Calculated properties

Sn2GeSi [No. 115], biaxially strained by -1% in the (001) plane
functional: r2SCAN meta-GGA
strain along the (001) plane normal: 0.821 %

LaBiCu2O2Te2 [P4mm]
functional: GGA-PBEsol
remark: without LO-TO splitting
highest phonon wavenumber at q = 0 (without LO–TO splitting): 398 1/cm

SiTe2 [No. 72], at 6 gigapascals
functional: optB86b-vdW
density of states N(E) averaged over approximately E_F ± 0.2 eV: 0.231 states/eV per atom

LiPbSb [No. 216]
functional: vdW-DF3-opt2
E_form: -0.2 eV atom⁻¹

MgTaNi2 [No. 123]
functional: GGA-PBEsol
stiffness matrix element C13: 72.04 GPa
stiffness matrix element C33: 170.1 GPa
stiffness matrix element C44: 51.74 GPa
Poisson's ratio ν_H in the Hill approximation: 0.298
polycrystalline P-wave velocity: 4.512 km/s
transverse elastic wave velocity in the polycrystal: 2.421 km/s

BaSr2Zn3O6 [C2]
functional: r2SCAN meta-GGA
V/N: 16 Å³/atom

Y2SiTe [No. 123]
functional: DFT-LDA
V/N: 25 Å³/atom

Rb2PtTe2 [No. 71]
functional: r2SCAN meta-GGA
E_form: -1.0 eV atom⁻¹

layered LiCoO2, +1.2% [1-100] uniaxial strain
functional: r2SCAN meta-GGA
strain energy: 1.265 meV atom⁻¹
uniaxial stress (tension positive): 4.257 GPa

Pt2RhZn [No. 25]
functional: WC
density of states N(E) averaged over approximately E_F ± 0.2 eV: 1.274 states/eV per atom
mean Fermi speed: 2.480 10⁵ m/s

In2Ga2AsSbP2 [No. 6], at 0.5 gigapascals
functional: PET-OMAD-S (machine-learned potential)
remark: without LO-TO splitting
highest phonon wavenumber at q = 0 (without LO–TO splitting): 352 1/cm

InAu2Bi [No. 1]
functional: optB88-vdW
density of states N(E) averaged over approximately E_F ± 0.4 eV: 0.385 states/eV per atom

Cd7S6Se [No. 160]
functional: GGA-PBEsol
remark: without LO-TO splitting
highest phonon wavenumber at q = 0 (without LO–TO splitting): 294 1/cm

wurtzite ZnTe [P63mc], +2% biaxial strain in the (11-20) plane
functional: PBEsol+D3(BJ)
V/N: 28 Å³/atom
experimental value: unstrained ZnTe (P63mc): volume = 27.59 Å³/atom (diffraction)

AgAlIn2 [No. 38]
functional: rev-vdW-DF2
density of states N(E) averaged over approximately E_F ± 0.2 eV: 0.385 states/eV per atom
mean Fermi speed: 10.77 10⁵ m/s

NbAgCo4 [No. 216]
functional: GGA-PBEsol
stiffness matrix element C44: 105.5 GPa
largest single-site spin moment (m_max): 0.835 μ_B
Poisson's ratio ν_H in the Hill approximation: 0.309
polycrystalline P-wave velocity: 5.955 km/s
transverse elastic wave velocity in the polycrystal: 3.128 km/s
Θ_D (elastic): 452.7 K

Ti3Zn2Al [No. 10]
functional: WC
density of states N(E) averaged over approximately E_F ± 0.4 eV: 0.935 states/eV per atom

ZrTaN [No. 129]
functional: HSE06 hybrid DFT
density of states N(E) averaged over approximately E_F ± 0.4 eV: 0.332 states/eV per atom

MgPb4Se5 [Immm]
functional: r2SCAN meta-GGA
m_e*: 0.20 m_0

IrPt2Al2 [No. 164]
functional: r2SCAN meta-GGA
theoretical energy gap: 0.0 eV

WP2 [No. 71]
functional: HSEsol
theoretical energy gap: 0.0 eV
experimental value: WP2 (Cmc21): band gap = 0 eV (a metal, no gap)

Ga5PAs3Sb [No. 44]
functional: SCAN+rVV10
m_e*: 0.04 m_0

InCu [No. 194]
functional: MACE-MPA-0 (machine-learned potential)
V/N: 19 Å³/atom

YGaTe2 [Amm2]
functional: HSE06 hybrid DFT
theoretical E_g^dir: 0.641 eV

BaGa2 [No. 141]
functional: r2SCAN-L
E_form: -0.5 eV atom⁻¹

Mg6AgGa [No. 139]
functional: optB86b-vdW
V/N: 21 Å³/atom

SiC [No. 156], biaxially strained by +3% in the (11-20) plane
functional: BEEF-vdW
minimum optical phonon frequency ω_min at the Γ point (imaginary modes negative): 162.8 1/cm

InGa3Al4As8 [No. 160]
functional: HSE06 hybrid DFT
theoretical E_g^dir: 1.359 eV
harmonic average of the effective mass of holes over crystal directions: 0.288 m_0

BaSrMg [No. 74]
functional: PET-MAD-S 1.6 (machine-learned potential)
K_0: 12 GPa

LaYCuGe [No. 38]
functional: GGA-PBEsol
minimum optical phonon frequency ω_min at the Γ point (imaginary modes negative): 99.66 1/cm
λ_ep: 0.779
electron mean free path at 300 K: 1.936 nm

Ru2Pt [No. 139]
functional: optB86b-vdW
theoretical energy gap: 0.0 eV

Sr3CuAg2As3 [No. 155], biaxially strained by -2% in the (10-10) plane
functional: HSE06 hybrid DFT
density of states N(E) averaged over approximately E_F ± 0.2 eV: 0.052 states/eV per atom
strain energy: 7.121 meV atom⁻¹
avg. in-plane stress (+ = tension): -2.424 GPa